Computed values

rutile zinc fluoride (P42/mnm); r²SCAN0; G_iso 41.2 GPa; Young's modulus (isotropic average) 111 GPa; effective isotropic Poisson ratio 0.349; elastic stiffness c11 142 GPa; elastic stiffness c12 110 GPa; elastic stiffness c13 100 GPa [experiment: shear modulus 39.37 GPa (rutile, 296 K, Hill average from single-crystal elastic constants, ultrasonic pulse), Poisson's ratio 0.334 (rutile, 296 K, Hill average from single-crystal elastic constants, ultrasonic pulse), C11 125.5 GPa, C12 91.8 GPa, C13 83 GPa]
silver iodide (F-43m); B3LYP; εs 7 [experiment: static permittivity 10 (sphalerite)]
perovskite KMgF3 (Pm-3m); HSE06+D3; elastic stiffness c33 152 GPa; elastic stiffness c44 51.0 GPa; elastic stiffness c66 51.0 GPa [experiment: C44 49.83 GPa]
Ba5In4Te4S7 (Imm2); DFT-LDA; cell volume per atom 30 Å3/atom [experiment: volume 31.43 Å³/atom (293 K, diffraction)]
brownmillerite dicalcium ferrite; RPBE; elastic stiffness c33 178 GPa; elastic stiffness c44 57.7 GPa; elastic stiffness c66 54.7 GPa
CeRhAs (Pnma); vdW-DF3-opt2; elastic stiffness c33 213 GPa; elastic stiffness c44 33.5 GPa; elastic stiffness c66 41.6 GPa
AlB2-type MgB2 (P6/mmm); r²SCAN; cell volume per atom 10 Å3/atom [experiment: volume 9.68 Å³/atom (diffraction)]
copper(II) metaarsenite (P42/mbc); revPBE (remark: it relaxed far from the starting structure); highest zone-centre mode frequency (LO/TO splitting included) 736 cm^-1
α-bismuth(III) oxide; r²SCAN+D3; sound velocity, longitudinal 3.38 km/s; transverse sound velocity 1.86 km/s; Debye characteristic temperature 239 K [experiment: Debye temperature 316 K (α)]
LiSrBO3 (P21/c); optB88-vdW; cell volume per atom 12 Å3/atom [experiment: volume 11.64 Å³/atom (diffraction)]
ThSi2-type uranium disilicide; SCAN; lattice parameter a 3.890 angstrom; cell length c 13.995 angstrom [experiment: a = 3.98 Å (X-ray diffraction)]
Cs2Hg3S4 (Ibam); vdW-DF3-opt2; calculated electronic band gap 1.7 eV [experiment: optical gap 2.8 eV (roughly, at an unstated temperature)]